DFT results

compound, symmetry, case, method, remark, result, experiment
Ru2GeSi, P21, -, DFT-PBE, -, volume 14 Å³/atom, -
Ti2PdNiSi4, "Pm, #6", "neutral Ti monovacancy (11-fold site), 32-site supercell, all Δμ = 0 relative to the elemental phases", DFT-PBEsol, -, formation energy 2.4 eV, -
ordered Mg0.75Cd0.25, "Pm-3m, #221", -, SevenNet-0 (machine-learned potential), -, formation energy -0.1 eV/atom, "Mg3Cd (D019, P63/mmc): formation enthalpy -22 kJ/mol"
ordered Mg0.5Zn0.5Se, "R3m, #160", -, PW91, -, calculated band gap 1.6 eV, -
LuSi2TaO8, "I-4, #82", "neutral O monovacancy (site 1 of 2), 24-site supercell", HSE06@PBE, -, calculated widest gap near the Fermi level 2.926 eV; calculated gap between filled and empty levels 2.926 eV, -
ordered Sn0.25Ge0.5Si0.25O2, "Pmmn, #59", -, DFT-r2SCAN, -, lattice constant a 6.234 Å; lattice constant b 6.354 Å; lattice constant c 5.836 Å; density 6.035 g/cm³; mean distance to the nearest neighbour 1.846 Å; mean distance from Sn to its 6 nearest neighbours 2.015 Å, -
orthorhombic BaPbO3, -, -, DFT (LDA), -, bulk modulus 119 GPa, -
TaRuSb, "F-43m, #216", "substitutional Ir impurity at the Ru site, sublattice concentration 1/8", DFT-r2SCAN, -, calculated widest gap near the Fermi level 0.838 eV; calculated gap between filled and empty levels 0.000 eV, -
Li2O, "R-3m, #166", "substitutional Zn impurity at the Li site, biaxial ε_∥ = +1.6% on (111), doping level 1/16", SevenNet-l3i5 (machine-learned potential), -, substitution energy 2.4 eV, -
Y2Re2AlSb, Amm2, "(010) surface, 8.4 Å film", DFT-PBEsol, -, surface energy 1.8 J/m2, -
NbC, "P-6m2, #187", -, PET-MAD-S 1.6 (machine-learned potential), -, volume 12 Å³/atom, NbC (Fm-3m): volume 11.16 Å³/atom (diffraction)
chalcopyrite AgGaSe2, I-42d, "(110) surface, 6.4 Å film", PBEsol+D3(BJ), -, ionization potential 5.8 eV, -
Ag2NiSn(100) surface, "Pmn21, #31", 4.6-Å-thick slab, vdW-DF-C09, doubtful, density of states within about 0.2 eV of the Fermi level 0.629 states/eV per atom, -
TlIn, Imma, -, MACE-MPA-0 (machine-learned potential), -, volume 29 Å³/atom, -
MgV2O6, C2/m, -, DFT-HSE06, -, calculated widest gap near the Fermi level 4.120 eV; calculated gap between filled and empty levels 4.120 eV, -
ordered Sn0.5Si0.5O2(100) surface, "Pmn21, #31", 5.9-Å-thick slab, DFT-PBEsol, -, mean distance to the nearest neighbour 1.769 Å; distance between the film's outermost nuclei 5.985 Å; shortest distance between two atoms 1.639 Å, -